Calculated properties

AuZn3 (Pm-3m, #221) by DFT-PBE → K0 95 GPa
ordered InP0.4As0.6 (Imm2, #44) by PET-MAD-S 1.6+D3(BJ) (machine-learned potential) → K0 61 GPa
Co2Pt2SnSb (R3m, #160) by PET-OMat-S (machine-learned potential) → K0 118 GPa
MgCu2-type ScAl2 by PET-OMat-S (machine-learned potential) → K0 88 GPa
anatase-type ZrO2 by SevenNet-l3i5 (machine-learned potential) → K0 175 GPa; vs experimental value: ZrO2 (ZrO2 type, 7-coordinated, P21/c): bulk modulus 210 GPa
FeCoMn2B4 (Pm, #6) by SevenNet-l3i5 (machine-learned potential) → K0 232 GPa
ordered In0.5Ga0.5P (P-4m2, #115), keeping the InGaAs2 lattice by DFT-PBEsol → K0 42 GPa
TiMoCoAl (F-43m) by PET-OMat-S (machine-learned potential) → K0 155 GPa
CdHgZnSe3 (Imm2, #44) by MACE-MPA-0 (machine-learned potential) → K0 45 GPa
Sc5InN6 (P4/mmm, #123) by DFT (r2SCAN) → K0 202 GPa
ScFeO3 (R-3) by SevenNet-0 (machine-learned potential) → K0 170 GPa
NbCrCN (P3m1) by MACE-MPA-0 (machine-learned potential) → K0 250 GPa
SnSi2Ge3 (P3m1, #156) by SevenNet-l3i5 (machine-learned potential) → K0 66 GPa
Ti2ZnN2 (P4mm, #99) by PET-OMAD-S (machine-learned potential) → K0 105 GPa
B2 LiMg (Pm-3m, #221) by r2SCAN+D3(BJ) → K0 28 GPa
ordered GeS0.5Se1.5 (C2, #5) by DFT-PBE → K0 16 GPa
fluorite-type PtGa2 (Fm-3m, #225) by MACE-MPA-0 (machine-learned potential) → K0 90 GPa
Zr3WO8 (P1, #1) by CHGNet 0.3.0 (machine-learned potential) → K0 165 GPa
rhombohedral GeSe (R3m) by DFT-PBE → K0 36 GPa; vs experimental value: GeSe (Pnma): bulk modulus 37.9 GPa
MnFe6Pt2Ni (P4mm, #99) by PET-OMat-S (machine-learned potential) → K0 164 GPa
AlBAsSb (R3m, #160) by PBE+D3(BJ) → K0 80 GPa
ordered In0.5Ga0.5Sb (P3m1, #156) by DFT (LDA) → K0 50 GPa
YGa5Al2O12 (R3, #146) by GFN1-xTB (tight binding) → K0 127 GPa
Ta2Mo2CN3 (C2/m, #12) by MACE-MPA-0 (machine-learned potential) (remark: doubtful: it relaxed to a cell whose proportions differ from the given one's by over 8%) → K0 285 GPa